Formula, Space group, Case, Theory, Remark, Result, measured
(111) Cu3Au-type LiAu3 surface, -, 6.9 Å film, revPBE, doubtful, DOS within ~0.2 eV of EF 0.393 states/eV per atom, -
MgInAlO4, R3m, -, SevenNet-l3i5 (machine-learned potential), -, V/N 11.5 Å³/atom, -
Cs5AgSe2S, "Cm, monoclinic", -, PBE, -, hole effective mass (harmonic mean over directions) 2.303 m_0; excess enthalpy over a mechanical mixture of P31m Cs5AgSe3 and P31m Cs5AgS3 -0.243 meV/atom, -
ordered Ga0.6Al0.4N, "R3m, rhombohedral", "neutral v(Al) (site 2 of 2), 40-atom cell", HSEsol, doubtful, computed largest eigenvalue gap in the neighborhood of the Fermi level 1.245 eV, "Ga0.6Al0.4N (alloy, wurtzite, P63mc): band gap = 4.22 eV (film, 295 K, optical transmission)"
intermetallic Fe3Ga, -, "(111)-oriented slab, about 8 Å thick, with Mn for the outermost Fe", r2SCAN+rVV10, -, DOS within ~0.2 eV of EF 0.646 states/eV per atom; spin polarization near EF -47.62 %; largest on-site spin moment 3.655 μB, -
(10-10) C14 HfAl2 surface, -, 9.1 Å film, PBEsol, -, DOS within ~0.2 eV of EF 0.501 states/eV per atom, -
SiCO4, "P2_1, monoclinic", "Ga(C), 1 in 4", PBEsol, -, ΔE_sub -1.12 eV, -
1T-TiSe2, P-3m1, "Sc substituting for Ti, under -3.6% of biaxial strain in the (0001) plane, 1 in 9", PBE+D3(BJ), -, DOS within ~0.4 eV of EF 0.336 states/eV per atom, -
Co4GeSi3, R3, "neutral Co vacancy (next to 6 Co, 2 Ge and 5 Si), 32-atom cell", LDA, -, mean radial shift ⟨Δr⟩ of the defect's first neighbours (negative if inward) -0.033 Å; maximum atomic displacement in the host lattice 0.113 Å, -
HfTiO4, Pmn21, "(100) surface, 3.9 Å film", HSE06, -, EA 2.78 eV, -
(110) Zr2CN surface, "P4/mmm, tetragonal", 11.5 Å film, PBE, -, work function Φ 2.85 eV, -
Ti2GaC MAX phase, P63/mmc, "neutral Ti-on-Ga antisite, 32-atom cell, from the pure elements", PET-OMAD-S (machine-learned potential), -, E_form 1.30 eV, -
(11-20) ordered Mg0.5Zn0.5O surface, "P3m1, trigonal", 8.2 Å film, rigid-ion Morse (force field), -, E_surf 1.27 J/m^2, -
tin magnesium titanium telluride SnMgTiTe4, "R3m, rhombohedral", -, LDA, -, total magnetic moment per atom 0.05 μB/atom, -
CoNiAs2, P-3m1, -, PBE, -, V/N 14.2 Å³/atom, -
Mo6SnS8 Chevrel phase, -, "Cl(S) (3-fold site), 1 in 16", LDA, doubtful, DOS within ~0.4 eV of EF 0.412 states/eV per atom, -